Simulation summary

r2SCAN meta-GGA predicts that Hf2VSe4Te2 in P3m1 has a density of states within about 0.2 eV of the Fermi energy of 0.301 states/eV per atom, a spin polarization around the Fermi energy of 65.21 % and a highest spin moment of any atom of 1.583 μ_B.
HSE06 hybrid DFT predicts that AgTaCl6 in R-3 (at 0.5 gigapascals) has a theoretical direct band gap of 3.274 eV.
r2SCAN meta-GGA gives B2 NiMn in Pm-3m (+4.5% [111] uniaxial strain) a net magnetization of 2.42 μ_B/atom.
DFT (PBEsol) gives Nb2AuC in R-3m an elastic Debye temperature θ_D of 389.4 K.
In experiments on Co0.25Pt0.75 (Pm-3m), the saturation moment per atom is 0.61 μB. DFT (PBEsol) predicts that CoPt3 in R-3m has a net magnetization of 0.70 μ_B/atom.
r²SCAN+D3(BJ) gives Ba3La4O9 in R3 (remark: doubtful: it includes the strain energy of another functional's geometry) a formation energy from the elements of -3.33 eV/atom.
r2SCAN meta-GGA gives Tl3In2Cl2Br3 in Cm a theoretical electronic band gap of 2.01 eV.
HSE06 hybrid DFT predicts that ScTiSi in P4/nmm (remark: doubtful: it includes the strain energy of another functional's geometry) has a formation energy from the elements of -0.76 eV/atom.
DFT (PBEsol) gives Mg2PbSe4 in I-42m an elastic stiffness c13 of 22.28 GPa, an elastic stiffness c33 of 40.10 GPa, an elastic stiffness c44 of 18.69 GPa, a ν (Hill average) of 0.286, a polycrystalline P-wave velocity of 2.710 km/s and a transverse sound velocity v_t of the polycrystalline aggregate of 1.485 km/s.
DFT (PBEsol) predicts that Mg3CdO4 in Cmmm (at 5 gigapascals) has a V/N of 10.1 Å³/atom.
MACE-MPA-0 (machine-learned potential) gives CdHg2MnS4 in Cm (remark: not the ground state) a lowest optical phonon frequency at Γ (imaginary shown as negative) of 27.07 cm^-1.
HISS predicts that Mo2Ru2CoIrSi6 in Fmm2 (under +1.2% shear between [010] and [001]) has a theoretical electronic band gap of 0.00 eV.